Calculated properties

* ordered CdS0.6Se0.2Te0.2 (Imm2), (010) surface plane, 4.3 Å thick film: r2SCAN ionization potential 5.49 eV
* Li3O4Ta (C2/m): HSE06 volume 9.4 Å³ per atom [lab value: Li3O4Ta (C2/c): volume 9.43 Å³/atom (293 K, diffraction)]
* Co3FeNi4 (R3m): PBEsol density of states within about 0.2 eV of the Fermi level 1.181 states/eV per atom, spin polarisation near the Fermi level -67.81 %, shear modulus (Hill average) 96.17 GPa, Young's modulus (Hill average) 252.6 GPa, elastic constant C11 394.6 GPa, elastic constant C12 168.2 GPa
* Pd4Sn7Sr3 (P-1), substitutional Au impurity at the Pd site (AuPd) (5-fold site), site fraction 1/8: HSE06 density of states within about 0.4 eV of the Fermi level 0.373 states/eV per atom
* Nb5Al (Cmmm), (010) surface, 6.8 Å film: r2SCAN+SOC density of states within about 0.2 eV of the Fermi level 1.466 states/eV per atom
* Al4GeSiO10 (Amm2), neutral Al vacancy (site 1 of 2), 48-atom cell: r2SCAN+D3(BJ) (remark: doubtful) net spin moment of the cell 3 μB
* AuKSe (Cmcm), (010) surface plane, 12.2 Å thick film: PBEsol surface energy 0.20 J/m²
* Ge2Sb2SeTe4 (Cm), (010) surface plane, 5.9 Å thick film: r2SCAN mean distance to the nearest neighbour 2.686 Å, distance between the film's outermost nuclei 3.381 Å, shortest distance between two atoms 2.565 Å